{"compound": "rock-salt potassium chloride", "space_group": "Fm-3m, #225", "method": "PBE+D3(BJ)", "bulk modulus [GPa]": 22, "experimental value": "bulk modulus = 17.5 GPa (rocksalt, 298 K, isothermal, from compiled compressibilities)"}
{"compound": "In2GaSb3", "space_group": "P3m1", "method": "PBE+D3(BJ)", "bulk modulus [GPa]": 44}
{"compound": "SiSSe", "space_group": "P3m1, #156", "system": "using the GeSSe cell parameters", "method": "PET-OMat-S+D3(BJ) (machine-learned potential)", "bulk modulus [GPa]": 17}
{"compound": "Sn", "space_group": "Fm-3m", "method": "SevenNet-0 (machine-learned potential)", "bulk modulus [GPa]": 48, "experimental value": "Sn (β, I41/amd): bulk modulus = 58 GPa"}
{"compound": "Mn2Fe", "space_group": "P-3m1, #164", "method": "PET-OMat-S (machine-learned potential)", "bulk modulus [GPa]": 137}
{"compound": "ZnCdMgS3", "space_group": "P3m1, #156", "method": "PET-OMAD-S (machine-learned potential)", "bulk modulus [GPa]": 62}
{"compound": "rock-salt lanthanum monoselenide", "method": "PBEsol", "bulk modulus [GPa]": 78, "experimental value": "bulk modulus = 74 GPa (powder, synchrotron X-ray diffraction in a diamond anvil cell)"}
{"compound": "SnZrTe4", "space_group": "P-3m1, #164", "method": "PBE+D3(BJ)", "bulk modulus [GPa]": 33}
{"compound": "B8 aluminum arsenide", "method": "MACE-MPA-0 (machine-learned potential)", "bulk modulus [GPa]": 81, "experimental value": "bulk modulus = 73 GPa (NiAs type, high-pressure phase, extrapolated to zero pressure, EDXD)"}
{"compound": "LiNaBr2", "space_group": "P4/mmm, #123", "method": "LDA", "bulk modulus [GPa]": 29}
{"compound": "rock-salt HgS", "space_group": "Fm-3m", "method": "CHGNet 0.3.0 (machine-learned potential)", "bulk modulus [GPa]": 61, "experimental value": "HgS (P3221): bulk modulus = 19.4 GPa (powder, high-pressure X-ray diffraction to 20 GPa)"}
{"compound": "Sn2NiCuAg4", "space_group": "P-4m2, #115", "method": "PET-OMat-S (machine-learned potential)", "bulk modulus [GPa]": 86}